DFT results

Calculations on ZrNbTa₂Si₂ in Amm2, No. 38 (under 6 GPa pressure) with SCAN yield a calculated energy band gap of 0.00 eV.
Calculations on Ca2Pd2Ge in Fdd2 (-0.5% biaxial strain in the (100) plane) with GGA-PBEsol yield a calculated energy band gap of 0.00 eV.
Calculations on a nanosheet of Zn₂PBr with PBE0@PBE yield a calculated energy band gap of 2.02 eV.
With DFT-LDA, we obtain for CsMnI3 in P63/mmc a calculated energy band gap of 1.52 eV.
With revPBE, we obtain for cuprite-type Ag₂O a calculated energy band gap of 0.00 eV. Experiment gives it a band gap of 1.2 eV (300 K).
With GGA-PBEsol, we obtain for ZrCl₄ in P2/c, No. 13 ((010) biaxial strain, ε = -2.4%) a calculated energy band gap of 3.42 eV.
With GGA-PBE, we obtain for Co₂CuAl₃ in C2/m, No. 12 a calculated energy band gap of 0.00 eV.
With GW (G0W0@LDA), we obtain for zinc-blende BaS a calculated energy band gap of 4.03 eV. In the lab, BaS (phase not stated) shows a band gap of 3.81 eV (2 K, indirect, X-Γ).
Calculations on Li₂TaNbO₆ in R3̄, No. 148 (+2.4% strain applied along the [0001] axis) with HSE06@PBE (remark: doubtful: the k-points may have missed a band edge, or a crossing of bands) yield a calculated energy band gap of 4.84 eV.
Calculations on WSSe in P3m1 with PBE+D3(BJ) yield a calculated energy band gap of 0.80 eV. In experiments on WSSe (P3m1), the optical gap is 1.9 eV (film, 1 layer, 0 K, photoluminescence).
Calculations on MgSn₃O₄ in P4mm, No. 99 with DFT-LDA yield a calculated energy band gap of 1.18 eV.
Calculations on Li₂BiNbO₆ in R3, No. 146 with GGA-PBEsol yield a calculated energy band gap of 1.55 eV.
With rev-vdW-DF2, we obtain for Pb₂MgS₂Se in P3̄m1, No. 164 ((0001) plane strained biaxially by +3%, remaining dimensions unchanged) a calculated energy band gap of 0.77 eV.
Calculations on AgInBr₂ in P3̄m1, No. 164 ((0001) biaxial strain, ε = +4.5%) with B3LYP yield a calculated energy band gap of 2.60 eV.
With rSCAN, we obtain for gamma-Ag₃SI a calculated energy band gap of 0.93 eV. In experiments on Ag3SI (β, Pm-3m), the optical gap is 1.11 eV (298 K, annealed, photoacoustic spectroscopy).
With optB88-vdW, we obtain for Pt₃IrGeSi₃ in Pm, No. 6 a calculated energy band gap of 0.00 eV.